First-principles data

At the PBE level, Al₂YLaO₆ (R32, no. 155) shows a conduction-band effective mass of 1.26 m₀. At the PBE+D3(BJ) level, a free-standing 2D crystal of Bi₃Sb₃SeS₂Te₆ (ε_biax = +1.6% in plane) shows a calculated E_g^dir of 0.925 eV. At the MACE-MPA-0 (machine-learned potential) level, GaAlY₂O₆ (R3, no. 146) shows a softest optical mode frequency at q = 0 (negative if unstable) of 112.4 cm-1. According to PW91, TaGe2 (I4/mmm) (at 3 GPa) has a density of states within about 0.2 eV of the Fermi energy of 0.280 states/eV per atom and a ⟨v_F⟩ of 7.781 10⁵ m/s. At the PBE level, nickeline (NiAs) (under 2.5 GPa pressure) shows an a-axis lattice constant of 3.629 Å, a c of 5.009 Å, a crystal density of 7.769 g/cc, an average nearest-neighbour interatomic distance of 2.441 Å, a min. As–1NN distance of 2.441 Å and a largest As–ligand distance in the first coordination shell of 2.441 Å. Experiment gives NiAs (NiAs type (B8), P63/mmc) at ambient pressure a = 3.62, c = 5.05 Å. Experiment gives NiAs (hexagonal, P63/mmc) at ambient pressure a density of 7.72 g/cm³. At the PBEsol level, Al₂AsSb (P-4m2, no. 115) shows an atomic volume of 26.0 Å3/atom. At the PBE level, cubic VSrO₃ (Pm-3m, no. 221) (-1.5% equibiaxial strain in (110), other strain components zero) (remark: doubtful) shows a spin polarization ratio near the Fermi energy of 13.85 %, a maximum atom-resolved spin moment of 0.298 μB and an energy difference ΔE with respect to the unstrained lattice of 7.632 meV atom⁻¹. According to PET-OMAD-S (machine-learned potential), In₂Sr (P6₃/mmc, no. 194) has an atomic volume of 28.7 Å3/atom. According to r2SCAN, Ca₂Sb (I4/mmm, no. 139) has a bulk modulus K of 38 GPa. According to r2SCAN, RbAsTe₂ (P4/mbm, no. 127) has an atomic volume of 35.9 Å3/atom. At the PBEsol level, WSiC2 (Cm) (+1% uniaxial strain along [100]) shows an energy difference ΔE with respect to the unstrained lattice of 1.105 meV atom⁻¹ and a σ (uniaxial, tension positive) of 3.192 GPa. According to PBE+D3(BJ), GaAlN₂ (P4/mmm, no. 123) (-0.5% [110] uniaxial strain) has a softest optical mode frequency at q = 0 (negative if unstable) of 222.8 cm-1 and a relative permittivity ε_r (electronic contribution, averaged over directions) of 6.482. Experiment gives Al0.5Ga0.5N (alloy, P63mc) an electronic permittivity of 4.4 (film, in the basal plane, infrared ellipsometry). According to PET-MAD-S 1.6 (machine-learned potential), Al₂In₄N₅Sb (Cm, no. 8) has an atomic volume of 17.0 Å3/atom. At the PBEsol level, AlBi₂ScO₆ (R-3, no. 148) (remark: without LO-TO splitting) shows a maximum zone-center phonon frequency (no LO-TO splitting) of 688 cm-1. According to PBE+D3, cubic CsPbF3 (Pm-3m) (+1.5% biaxial strain in the (001) plane) (remark: doubtful; without LO-TO splitting) has a maximum zone-center phonon frequency (no LO-TO splitting) of 185 cm-1. According to r2SCAN, Ta₂O₅ (Pmmn, no. 59) (-0.75% [010] uniaxial strain) has a hole effective mass m_h* harmonically averaged over directions of 2.193 m₀, an energy difference ΔE with respect to the unstrained lattice of 0.611 meV atom⁻¹ and a σ (uniaxial, tension positive) of -1.912 GPa. According to PBE, Fe₂ZnS₄ (Fd-3m, no. 227) (remark: doubtful) has a density of states within about 0.4 eV of the Fermi energy of 0.770 states/eV per atom and a spin polarization ratio near the Fermi energy of -87.33 %. According to MACE-MPA-0+D3(BJ) (machine-learned potential), Ga₃P₂As (I-4m2, no. 119) has an atomic volume of 21.1 Å3/atom. At the PBE+D3(BJ) level, chalcopyrite TlCuSe₂ shows an atomic volume of 25.8 Å3/atom. In the lab, it shows a volume of 24.81 Å³/atom (diffraction). At the optB88-vdW level, TlSe-type InTlS₂ (I4/mcm, no. 140) shows an atomic volume of 26.5 Å3/atom. As measured, InTlS2 (P63/mmc) has a volume of 23.43 Å³/atom (diffraction). According to PBEsol, AgKH₂S₂ (P-4m2, no. 115) (under 8 GPa pressure) has an a-axis lattice constant of 5.049 Å, a c of 3.413 Å, a crystal density of 4.067 g/cc, an average nearest-neighbour interatomic distance of 1.802 Å and an average distance from the Ag site to its 8 nearest neighbors of 2.727 Å. According to PBEsol, PrFe2Ge2 (I4/mmm) (+1.12% shear strain between [100] and [001]) has an average nearest-neighbour interatomic distance of 2.472 Å, a min. Fe–1NN distance of 2.308 Å and a largest Fe–ligand distance in the first coordination shell of 2.315 Å. At the PBEsol level, VWGeSi₃ (P4mm, no. 99) shows a formation energy from the elements of -0.38 eV per atom. At the PBE+D3(BJ) level, ScTaCl8 (P2) (+6.75% shear strain between [010] and [100]) shows an average nearest-neighbour interatomic distance of 2.341 Å, a min. Ta–1NN distance of 2.257 Å and a largest Ta–ligand distance in the first coordination shell of 2.507 Å.